Simulation summary

* PtKRbC₂ (No. 156): HSE unit-cell parameter a 5.317 Å, length of lattice vector c 5.215 Å, crystal density 4.469 g/cm³, average nearest-neighbor distance 2.147 Å
* wurtsalt ZrZnN₂: CAM-B3LYP calculated minimum direct band gap 6.988 eV
* ordered LaCo₂Sb₀.₅As₁.₅ (No. 38): WC DOS within ~0.4 eV of E_F 0.741 states/eV per atom, spin polarization P close to the Fermi level -24.94 %, max. atomic spin moment m_s 0.846 Bohr magnetons
* AlCsSbH (No. 160): HSE calculated energy gap 2.37 eV
* Zn₄RbP₃ (No. 166): GGA-PBEsol volume per atom 20.0 Å³/atom; vs observed: Zn4RbP3 (P4/mmm): volume 20.74 Å³/atom (200 K, diffraction)
* PbSn₂Ta₉ (No. 12): GGA-PBEsol (remark: without LO-TO splitting) highest optical phonon frequency at Γ 210 cm-1
* Ga2SbBi (I-42d), on the lattice of In2SbBi: TASK DOS within ~0.2 eV of E_F 0.028 states/eV per atom
* MnCr₂ (No. 63), +0.8% equibiaxial strain in (010): WC DOS within ~0.2 eV of E_F 1.249 states/eV per atom
* Al4N3P (Pm), -1.5% biaxial strain in the (001) plane: HISS calculated minimum direct band gap 2.007 eV, energy relative to the unstrained structure 5.791 meV per atom, mean in-plane stress σ_∥ (positive = tensile) -5.087 GPa
* RbMgRhCl6 (P312): r²SCAN static k value 5.2
* Ti₄W₂C₅Si (No. 156): GGA-PBEsol E_f -0.27 eV atom⁻¹
* Mg₄HgCdS₆ (No. 156): GGA-PBEsol (remark: doubtful) mean clamped-ion dielectric constant 5.242, isotropically averaged refractive index n(λ → ∞) 2.290
* Pt₂HfO₆ (No. 162): HSE calculated minimum direct band gap 3.408 eV
* Ag₂MgCa₃ (No. 123): r2SCAN+SOC E_f -0.21 eV atom⁻¹
* Ca₂SbBr (No. 166): r²SCAN frequency of the lowest Γ-point optical mode (negative values denote imaginary frequencies) 49.21 cm-1
* AgNi₂Ta (No. 123): r²SCAN (remark: without LO-TO splitting) highest optical phonon frequency at Γ 210 cm-1